{"compound": "Hf2GaN", "space_group": "P63/mmc", "system": "+0.5% uniaxial strain along [1-100]", "method": "HSE06", "calculated band gap [eV]": 0.00}
{"compound": "AgORb₅STe", "space_group": "P4mm, #99", "method": "MN12-SX", "calculated band gap [eV]": 1.52}
{"compound": "LiNaAg2Se2", "space_group": "P-3m1", "method": "HSE06", "calculated band gap [eV]": 0.93}
{"compound": "AuPd₃W₂", "space_group": "Pmm2, #25", "system": "+1.6% uniaxial strain along [001]", "method": "r²SCAN", "calculated band gap [eV]": 0.00}
{"compound": "zinc-blende CoN", "system": "-1.5% uniaxial strain along [110]", "method": "LDA", "calculated band gap [eV]": 0.00}
{"compound": "AlN", "space_group": "R3m", "system": "at 2.5 GPa", "method": "HSE06", "calculated band gap [eV]": 5.14, "experiment": "AlN (adamantine, P63mc) at ambient pressure: band gap = 6.2 eV (300 K)"}
{"compound": "ordered Mg₀.₅Cd₀.₅S₀.₅Se₀.₅", "space_group": "P3m1, #156", "system": "+3% biaxial strain in the (0001) plane, other dimensions held", "method": "LDA", "calculated band gap [eV]": 1.05}
{"compound": "AsMn₃Pt", "space_group": "P4̄m2, #115", "method": "HISS", "calculated band gap [eV]": 0.00}
{"compound": "Ba4PtP", "space_group": "P2/m", "system": "-1% biaxial strain in the (010) plane", "method": "LDA", "calculated band gap [eV]": 0.00}
{"compound": "O₂Pt", "space_group": "P6₃mc, #186", "system": "-2% biaxial strain in the (0001) plane", "method": "HLE16", "calculated band gap [eV]": 1.72, "experiment": "O2Pt (P-3m1): band gap = 1.8 eV (nanostructure, quoted from Jin et al.)"}
{"compound": "Cu₃S₃SeTa", "space_group": "R3m, #160", "system": "on the lattice of Cu3VS3Se", "method": "evGW0@r2SCAN", "calculated band gap [eV]": 2.78}
{"compound": "Al₂As₄Ca₃", "space_group": "C2/c, #15", "system": "-2.4% biaxial strain in the (010) plane", "method": "r²SCAN", "calculated band gap [eV]": 1.32}